Computed values

formula  space group  case  lab value  method  remark  result
Pb2ZrTiO6  P4/mmm  -  -  DFT-r2SCAN  -  hole mass (harmonic mean over directions) 0.474 m_e
Sr2Br3I  P-6m2  -  -  DFT (LDA)  without LO-TO splitting  highest zone-center phonon 189 cm⁻¹
BiSbTe3  #160  (0001) in-plane biaxial strain of -0.75%  unstrained BiSbTe3 (alloy, R-3m): highest zone-centre phonon 155.5 cm⁻¹ (Raman)  CHGNet 0.3.0+D3(BJ) (machine-learned potential)  without LO-TO splitting  highest zone-center phonon 136 cm⁻¹
δ-Pd2Al3  -  -  -  BLYP  doubtful: it includes the strain energy of another functional's geometry  formation energy -0.75 eV per atom